Computed values

| compound | space group | system | method | calculated VBM–CBM gap [eV] | measured |
|---|---|---|---|---|---|
| In4Se3S | P-3m1 | P-3m1 order with 17% unlike pairs | HSE06 | 1.27 | - |
| LiI | Fm-3m | at 1 GPa | GW (G0W0@LDA) | 6.07 | LiI (rock salt, Fm-3m) at ambient pressure: band gap 6.1 eV (mostly low-temperature values) |
| CdMnSeTe | Cm | -0.75% uniaxial strain along [100] | r2SCAN | 1.04 | - |
| Cd3ZnS4 | Pm | -1% biaxial strain in the (001) plane | PBE | 1.23 | - |
| Sc3BBi | Pm-3m | - | PBE | 0.00 | - |
| CdZnSSe | P3m1 | - | PBE0 | 2.05 | Cd0.5Zn0.5S0.5Se0.5 (wurtzite, P63mc): band gap 2.45 eV (film, 300 K, optical transmission) |
| ordered Mg0.5Zn0.5Al2O4 | F-43m | +0.75% biaxial strain in the (111) plane | HSE06@PBE | 6.22 | - |
| Ta2O5 | Cmmm | +1.6% biaxial strain in the (001) plane | HSE06@PBE | 3.98 | unstrained Ta2O5 (phase not stated): band gap 4.1 eV (approximate value) |
| ordered InP0.25Sb0.75 | P3m1 | -1.6% biaxial strain in the (0001) plane | PBEsol | 0.00 | - |
| Ti2SnO6 | C222 | - | GW (G0W0@PBE) | 5.71 | - |
| Bi2S3 | R-3m | - | GW (G0W0@PBEsol) | 0.88 | Bi2S3 (orthorhombic, Pnma): band gap 1.3 eV |
| lonsdaleite (C) | P6_3/mmc | - | PBEsol | 3.12 | C (diamond, Fd-3m): band gap 5.4 eV (300 K) |